Computed values

- ordered Si0.5Ge0.5 (P3m1): DFT (PBEsol) a-axis length 3.921 Å, c-axis lattice parameter 9.603 Å, ρ_calc 3.924 g/cm^3, average nearest-neighbor distance 2.385 Å
- Ga3NPAs (Imm2): PBEsol+D3(BJ) bulk modulus B 97 GPa
- YLuSi2O7 (C2), +0.75% uniaxial strain along [010]: DFT (PBEsol) average volume per atom 12.7 Å3/atom
- half-Heusler MnPtSn (F-43m), (111)-plane biaxial strain: -1%: DFT (PBEsol) net magnetic moment μ 1.16 μB/atom; vs measured: unstrained MnPtSn (C1b, F-43m): saturation moment per atom = 1.17 μB
- InB5N6 (P3m1): DFT (LDA) D(E) averaged from about 0.4 eV below to about 0.4 eV above E_F 0.146 states/eV per atom
- Sr4Ir3CrO12 (P-1): PBE+U a-axis length 5.596 Å, unit cell dimension b 5.627 Å, c-axis lattice parameter 7.966 Å
- Ba2BiTaO6 (P4/mmm), at 12 GPa: DFT (LDA) D(E) averaged from about 0.2 eV below to about 0.2 eV above E_F 0.099 states/eV per atom
- InAlAsBi (Pmm2), -1% biaxial strain in the (100) plane: PBEsol+D3 average volume per atom 29.3 Å3/atom
- TiTaVSi6 (P2), (001)-plane biaxial strain: -3%: DFT (PBEsol) average volume per atom 12.9 Å3/atom
- MnCoB2 (Pmn21): DFT (PBE) D(E) averaged from about 0.2 eV below to about 0.2 eV above E_F 0.507 states/eV per atom, spin polarisation near the Fermi level -46.09 %, largest single-site spin moment (m_max) 1.774 μ_B
- ordered In0.625Ga0.375Te (C2), +0.75% shear deformation between [100] and [010]: DFT (PBEsol) E(ε) − E(0) 0.094 meV per atom, shearing stress 0.136 GPa
- CrMoN2 (P-3m1), +1.5% [1-100] uniaxial strain: DFT (PBEsol) strain averaged over the two transverse directions -0.342 %
- ordered Ta0.5Nb0.5C (P4/mmm): DFT (PBE) in-plane ρλ product 7.316 10⁻¹⁶ Ω m², ρλ along the c-axis 7.195 10⁻¹⁶ Ω m²
- SrAl2ZrO6 (R32): hybrid DFT (HSE06) computed energy gap 5.15 eV
- Ga2AlAs3 (Cm): DFT (PBEsol) (remark: doubtful: it includes the strain energy of another functional's geometry) relative energy vs. the Cm ordering with 44% heteroatomic pairs -0.703 meV per atom
- NaCl-type silver chloride: CHGNet 0.3.0 (machine-learned potential) (remark: without LO-TO splitting) top zone-centre optical mode 95 cm^-1; vs measured: highest zone-centre phonon = 119 cm⁻¹ (25 K, far-infrared reflection)